Simulation summary

We ran HSE06@PBE on BN (space group F-43m) (-1% biaxial strain in the (110) plane) and found that its theoretical Eg (direct) is 10.51 eV. Measurements on BN (hexagonal (h-BN), P63/mmc) find a smallest direct gap of 6.4 eV (film, 300 K, photocurrent spectroscopy).

We ran PBE+D3(BJ) on GaAlN2 (space group R3m) and found that its V/N is 11.2 A^3/atom.

When chalcopyrite lithium gallium telluride is calculated with r²SCAN, the average electron effective mass is 0.51 mₑ.

When tetragonal Hf2Au (space group I4/mmm) is calculated with PBE+rVV10L, the theoretical band gap is 0.00 eV.